Compound & Space group & System & Method & Result & measured \\
\hline
Ce$_3$InP & Pm$\bar{3}$m & - & GGA-PBE & calculated density 6.02 g/cc; formation energy ΔE$_{cp}$ relative to the most competing phases 203 meV atom⁻¹; cohesive energy per atom 4.33 eV per atom; DOS at the Fermi level 1.87 per eV per atom & - \\
Mo$_2$SiS$_6$ & Aem2 & - & HSE & computed smallest direct gap 2.16 eV & - \\
Li4TeO5 & I4/m & - & r²SCAN & cell volume per atom 9.2 Å3/atom & Li4TeO5 (P-1): volume = 9.12 Å³/atom (diffraction) \\
barium tetrafluorostannate & P4/mmm & - & r²SCAN & calculated density 5.09 g/cc; formation energy ΔE$_{cp}$ relative to the most competing phases 129 meV atom⁻¹; cohesive energy per atom 4.68 eV per atom & BaSnF4 (tetragonal, P4/nmm): density = 5.15 g/cm³ (X-ray density) \\
Al$_2$SiCN$_2$ & Cmc2$_1$ & - & r²SCAN & calculated density 3.24 g/cc; formation energy ΔE$_{cp}$ relative to the most competing phases 82 meV atom⁻¹; cohesive energy per atom 5.95 eV per atom & - \\
ferric chloride & C2/m & - & r2SCAN+rVV10 & maximum local magnetic moment 3.78 μB; saturation magnetisation μ_0M_s 0.00 T; FM stabilisation energy against the most favourable competing order -16 meV per magnetic atom & FeCl3 (rhombohedral): ordered moment = 4.3 μB (for Fe, neutron diffraction) \\
antiperovskite Ca3AuN & - & - & r²SCAN & heat of formation -0.84 eV per atom & - \\
Mg$_2$Au$_2$Ga & P$\bar{3}$m1 & - & r²SCAN & calculated density 8.90 g/cc; formation energy ΔE$_{cp}$ relative to the most competing phases 34 meV atom⁻¹; cohesive energy per atom 3.10 eV per atom; DOS at the Fermi level 0.22 per eV per atom & - \\
Mn$_4$PdAu & P4/mmm & - & r²SCAN & maximum local magnetic moment 3.98 μB; saturation magnetisation μ_0M_s 0.00 T; absolute spin polarisation at the Fermi level 0.0 %; FM stabilisation energy against the most favourable competing order -333.5 meV per magnetic atom & - \\
LaMnC$_2$ & Amm2 & - & r²SCAN & heat of formation -0.29 eV per atom & - \\
FeTi2O4 & C2/c & - & r2SCAN+U & cell volume per atom 11.4 Å3/atom & - \\
LaAuSn & P$\bar{6}$2m & non-spin-polarized & r²SCAN & shear modulus μ 26 GPa; Young's modulus E 70 GPa & - \\